Compound	Space group	System	Method	Remark	Result	experimental value
GeO3Ti	R-3, rhombohedral	2D slab, 2 ML	rev-vdW-DF2	-	electron effective mass m* 2.35 m_0	-
Ag3Sb	Pmmn	-	revPBE	-	density of states within about 0.4 eV of the Fermi energy 0.219 states/eV per atom	-
N5Sc3Y2(1 0 0) surface	C2/m, monoclinic	film 19.0 angstroms in thickness	MACE-MPA-0 (machine-learned potential)	-	surface energy γ 2.5 J/m²	-
CoNiSi4(1 0 0) surface	Pmmn, orthorhombic	film 5.7 angstroms in thickness	DFT-PBEsol	-	average distance from each atom to its closest neighbor 2.292 Å; distance between the top and bottom atomic planes of the slab 3.859 Å; minimum interatomic distance 2.274 Å	-
Ir2LiNaO12Sr6	R32, rhombohedral	-	DFT (LDA)	-	magnetic moment 0.1 μ_B/atom	-
Li2VAlO4	Pmmn	-	PBE+U	-	maximum site-projected spin moment 1.862 μB	-
ordered TiSi0.5Ge0.5	-	(010)-cut slab, thickness: approx. 7 Å, indexing: ordered cell, substitution: Pd for outermost Ge	rev-vdW-DF2	-	calculated VBM–CBM gap 0.0 eV	-
Ca4Sb2Se	P-6m2, hexagonal	-	DFT-PBEsol	-	a 4.951 Å; cell length c 11.20 Å; crystallographic density Dx 3.372 g/cm^3; average distance from each atom to its closest neighbor 2.958 Å; mean nearest-neighbour (NN) distance of antimony for a coordination number of 3 2.995 Å	-
C5Hf2NbTaTi	Imm2, orthorhombic	-	PET-MAD-S 1.6 (machine-learned potential)	-	ΔHf -1.0 eV atom⁻¹	-
SeTeW	P63mc, hexagonal	neutral copper interstitial defect, 24-atom supercell, elemental reference states	DFT (r2SCAN)	doubtful: it includes the strain energy of another functional's geometry	formation enthalpy 1.8 eV	-
CdCl2	R-3m, rhombohedral	2D slab, 3 ML	r2SCAN+D3(BJ)	-	calculated direct gap Eg,dir 4.300 eV	bulk CdCl2 (R-3m): band gap 6.4 eV (single crystal, near-normal-incidence reflectance)
Ge2NiPd(0 1 0) surface	Pmc21, orthorhombic	film 12.0 angstroms in thickness	DFT-PBEsol	-	surface energy γ 1.7 J/m²	-
NiCu2Al3	P-3m1	-	DFT-PBEsol	-	calculated VBM–CBM gap 0.0 eV	-
ordered In0.5Ga0.5N	P3m1, trigonal	substitutional cadmium on the gallium site (site 3 of 3), 1-in-9 replacement	PBE0	-	calculated widest band gap in the vicinity of the Fermi level 1.158 eV; calculated energy gap between occupied and unoccupied states 0.000 eV	In0.5Ga0.5N (alloy, wurtzite, P63mc): band gap 1.75 eV (film, 295 K, optical absorption)
Cr2O4Zn	I41/amd, tetragonal	neutral chromium-site vacancy, 28 atoms per supercell	DFT-PBE	-	cell spin magnetic moment 2 μB; maximum site-projected spin moment 2.322 μB	-
In3GaSe4	Cm	-	PBE+D3(BJ)	-	a 16.62 Å; lattice constant b 3.965 Å; cell length c 6.886 Å; crystallographic density Dx 5.394 g/cm^3; average distance from each atom to its closest neighbor 2.588 Å; conventional-cell β 97.92 °	-
CdPt3	Pm-3m, cubic	-	DFT (r2SCAN)	-	mean atomic volume 16 A^3/atom	-
SrBiSbO6	P312	(11-20) surface, 10.9 Å film	HSE06@PBE	-	electron affinity χ 5.6 eV	-
Ca2NH	P-3m1	neutral N vacancy, 36-atom cell, from the pure elements	DFT-PBE	doubtful: it includes the strain energy of another functional's geometry	formation enthalpy 3.1 eV	-
zincblende AlN(1 1 0) surface	-	film 9.3 angstroms in thickness	LAK	-	IP 5.9 eV	AlN (P63mc): ionisation energy 9.5 eV (air-exposed epitaxial film, unchanged after sputter and anneal, synchrotron ARUPS)
C2Ge2Si3Sn	Pmm2, orthorhombic	substitutional arsenic on the germanium site (2-fold site), biaxially strained by +3% in the ordered crystal's own (001) plane, 1 out of 8	DFT-PBEsol	-	density of states within about 0.4 eV of the Fermi energy 0.234 states/eV per atom	-
Ta2W2Mo	R3m	-	DFT (r2SCAN)	-	density of states within about 0.4 eV of the Fermi energy 0.504 states/eV per atom	-
zincblende Si0.5Ge0.5	F-43m, cubic	neutral germanium self-interstitial, 54 atoms per supercell	DFT-PBEsol	-	max. displacement of host atoms 1.532 Å	-
CdMg2O6Zn3	R3, rhombohedral	neutral magnesium self-interstitial, 24-atom supercell, elemental reference states	PET-OMat-S+D3(BJ) (machine-learned potential)	-	formation enthalpy 0.7 eV	-